Simulation summary

Ti4CoZn3 (P4/mmm) / DFT (PBEsol) / density of states N(E) averaged over approximately EF ± 0.2 eV 0.746 states/eV per atom / G_Hill 31.74 GPa / Hill-averaged Young's modulus 88.51 GPa / elastic stiffness coefficient c11 178.7 GPa / elastic stiffness coefficient c12 118.9 GPa / elastic stiffness coefficient c13 129.5 GPa
cubic SrTiO3 (Pm-3m) / hybrid DFT (HSE06) / calculated widest DOS gap near the Fermi level EF 3.295 eV / calculated electronic gap between occupied and empty levels 3.295 eV [measured: band gap 3.3 eV (cubic perovskite, indirect, approximate)]
tungsten (W) / optB88-vdW / density of states N(E) averaged over approximately EF ± 0.4 eV 0.484 states/eV per atom
ordered Hf0.75Ti0.25Se2 (P2/m), 2D sheet, layer count 1 / rVV10 / calculated smallest direct gap 0.155 eV
Nb2Mo3 (R-3m), neutral vacancy on the Nb sublattice, 35-atom simulation cell / DFT (r2SCAN) / average outward displacement of the defect's nearest neighbors -0.024 Å / maximum host-atom displacement 0.115 Å
ordered NbSe0.25S2.75 (Pm) / PET-OMat-S (machine-learned potential) (remark: doubtful: it includes the strain energy of another functional's geometry) / enthalpy of formation -0.74 eV atom⁻¹
CoPt2Ni, (100) slab, ~9 Å thick ({110} of the parent tetragonal lattice) / HISS / density of states N(E) averaged over approximately EF ± 0.2 eV 0.260 states/eV per atom / spin polarization near EF -0.85 % / largest local spin magnetic moment μ_spin 2.624 μ_B
SnGe6Se3Te4 (Cm), Sn-site Al, 1 of 4 replaced / optB88-vdW (remark: doubtful: it includes the strain energy of another functional's geometry) / energy of substitution 0.20 eV
NbWIr6 (P-6m2), W-site Ti, 1 of 6 replaced / r2SCAN+rVV10 (remark: doubtful: it includes the strain energy of another functional's geometry) / energy of substitution -1.80 eV
ordered Hf0.25Zr0.75Cl2 (Cm) / rVV10 (remark: doubtful) / me* 0.66 m_0
palladium diselenide (PdSe2) (P21/c), Se-site Te, Te doping level: 12.5% / DD-RSH-CAM / calculated widest DOS gap near the Fermi level EF 0.953 eV / calculated electronic gap between occupied and empty levels 0.953 eV [measured: undoped PdSe2 (layered pentagonal, Pbca): band gap 0.5 eV (optical transmission and reflection)]
Mo2VSe6 (Cm), sheet, 2 layers / rVV10 / net spin moment 0.08 Bohr magnetons per atom